Calculated properties

Formula; Space group; System; Method; Remark; Result; experiment
GaAlN₂; #156; zinc on the gallium site (site 2 of 2), 1-in-8 replacement; MACE-MPA-0 (machine-learned potential); -; substitution energy 1.46 eV; -
CsLaZnTe₃; #63; neutral tellurium-on-zinc antisite, 36-atom supercell, elemental reference states; DFT (PBE); -; formation energy 1.95 eV; -
Al2Ti; Fm-3m; (111) surface, 7.1 Å film; MACE-MPA-0 (machine-learned potential); doubtful: the cells may differ in a second way, such as a distortion that only some of them made, so their differences needn't come from the stated change; surface energy 0.70 J/m²; -
MgCdZnS₃; #156; -; SCAN; -; "computed widest gap near the Fermi level 1.248 eV; computed gap between filled and empty levels 1.248 eV"; -
MoSiAs; P4/nmm; Sb substituting for Si, 1 in 8; MS2; doubtful: it includes the strain energy of another functional's geometry; substitution energy 1.99 eV; -
lithium zirconium nitride; #164; neutral missing lithium atom, 45-atom supercell, elemental reference states; DFT (PBE); -; formation energy 2.18 eV; -
LiCrRu2; Fm-3m; (110) surface, 6.2 Å film; DFT (r2SCAN); doubtful; work function 3.98 eV; -
NbMoS₄; #8; two-dimensional crystal, number of layers: 3; PBE+D3(BJ); -; work function 6.07 eV; -
WS2; P63/mmc; sheet, 2 layers; PBE+D3(BJ); -; ionization potential 5.28 eV; WS2 (R3m): ionisation energy 5.74 eV (film, 1 layer)
RhSn; P213; (001) surface, 5.1 Å film; DFT (r2SCAN); -; work function 4.41 eV; -
In4P2AsSb; Cm; (010) surface, 10.7 Å film; DFT (PBEsol); -; surface energy 0.52 J/m²; -
monoclinic ZrO2; P21/c; (001) surface, 5.3 Å film; DFT (r2SCAN); doubtful: the cells may differ in a second way, such as a distortion that only some of them made, so their differences needn't come from the stated change; computed band gap 4.41 eV; bulk ZrO2 (P21/c): band gap 5.5 eV